formula, space group, system, theory, remark, result, experimental value
Y₃Rh, "Pnma, #62", -, DFT-r2SCAN, -, volume per atom 27 Å3/atom, -
Cs₄CoSiO₆, "Amm2, #38", -, r²SCAN+U, -, mass density 4.56 g cm⁻³; energy above the convex hull of competing phases 40 meV atom⁻¹, -
CsV₂S₂F, "P4/mmm, #123", -, DFT-r2SCAN, -, volume per atom 21 Å3/atom, -
CaGe3Se4, Pm, -, DFT-r2SCAN, -, theoretical VBM–CBM gap 0.8 eV, -
GeBr₂, "Pmn2₁, #31", -, AFQMC on cohesion (against r²SCAN+rVV10), -, cohesive energy correction ΔE_coh from AFQMC -0.03 eV per atom, -
LiAlSiO4, Imma, -, DFT-r2SCAN, -, volume per atom 8 Å3/atom, LiAlSiO4 (Pna21): volume 11.54 Å³/atom (diffraction)
ErS₂, "Pnma, #62", -, DFT-r2SCAN, -, mass density 6.25 g cm⁻³; energy above the convex hull of competing phases 227 meV atom⁻¹; N(E_F) 0.03 per eV per atom, -
KAg₂AsO₄, "I4̄2m, #121", -, DFT-r2SCAN, -, volume per atom 15 Å3/atom, "volume 15.42 Å³/atom (293 K, diffraction)"
TbPdBi, "F4̄3m, #216", -, DFT-PBE, -, volume per atom 26 Å3/atom, -
AuCu3-type LuPt₃, -, -, DFT-r2SCAN, -, theoretical VBM–CBM gap 0.0 eV, -
Rb3AuSn4, Pmmn, -, DFT-r2SCAN, -, volume per atom 40 Å3/atom, -
Au₄TeI₂, "C2/m, #12", -, r²SCAN+D4, -, ΔH_f 0.0 eV per atom, -
MgFe₂CrO₆, "Pna2₁, #33", -, DFT-r2SCAN, -, net spin moment 0.0 Bohr magnetons per atom, -
Be2MnO3, Pca21, -, r²SCAN+U+rVV10, -, ΔH_f -2.6 eV per atom, -
Zr₆O, "P3̄1m, #162", -, DFT-r2SCAN, -, net spin moment 0.0 Bohr magnetons per atom, -
NiCSe, P213, no spin, DFT-PBE, -, volume per atom 12 Å3/atom, -
Y₂TcS₄, "Cmc2₁, #36", -, r²SCAN+rVV10, the magnetic order is undecided, maximum local magnetic moment 0.64 Bohr magnetons; saturation magnetisation μ_0M_s 0.00 T; FM stabilisation energy against the most favourable competing order -1 meV per magnetic atom, -
K₃Au(N₃)₂, "P3̄m1, #164", "gap: HSE06, wavelength: 589, thickness: 500", r²SCAN+rVV10 with independent particles and HSE06's gap, -, independent-particle electronic dielectric constant 3.50, -
FeCoP₃Se, "P1̄, #2", -, DFT-r2SCAN, -, ΔH_f -0.4 eV per atom, -
quaternary Heusler MnFeCoSi, -, -, DFT-r2SCAN, -, magnetic-moment-induced volume change ΔV/V 3.72 %; unit-cell deformation Σ_M between spin-polarised and non-spin-polarised structures 0.71 %, -
Th₂V₂Fe₁₅, "R3̄m, #166", -, DFT-r2SCAN, -, net spin moment 1.7 Bohr magnetons per atom, -
(C₄H₆O₂)(Br₂), "P1̄, #2", -, r²SCAN+D4, -, volume per atom 13 Å3/atom, -
Y2CoPa4O14, C2/m, -, r²SCAN+U, -, modulus of rigidity 72.9 GPa; Young modulus 195 GPa, -
RhPd₂H₅, "I4̄m2, #119", -, DFT-r2SCAN, -, mass density 8.77 g cm⁻³; energy above the convex hull of competing phases 21 meV atom⁻¹; E_coh 3.21 eV per atom; N(E_F) 0.20 per eV per atom, -
Ca₂CdP₂, "Cmc2₁, #36", -, DFT-r2SCAN, -, electron effective mass 0.46 m₀, -
CeCo2P2, I4/mmm, -, DFT-r2SCAN, -, mass density 7.42 g cm⁻³; energy above the convex hull of competing phases -44 meV atom⁻¹; E_coh 5.06 eV per atom; N(E_F) 0.20 per eV per atom, -
VOF, "Pca2₁, #29", -, r²SCAN+rVV10, -, ΔH_f -3.0 eV per atom, -
PbSnTe2, R3m, -, DFT-r2SCAN, -, ΔH_f -0.4 eV per atom, -
KAc(SO₄)₂, "P4̄2m, #111", -, DFT-r2SCAN, -, mass density 4.18 g cm⁻³; energy above the convex hull of competing phases 49 meV atom⁻¹; E_coh 5.00 eV per atom, -
LiMnSn₂O₆, "C2/m, #12", -, r²SCAN+U, -, volume per atom 13 Å3/atom, -
ErTi₂B₆, "P6/mmm, #191", -, DFT-PBE, -, modulus of rigidity 227.9 GPa; Young modulus 509 GPa, -
Y₅Pt₃Hg₂Pb₅, "I4̄m2, #119", -, DFT-r2SCAN, -, ΔH_f -0.8 eV per atom, -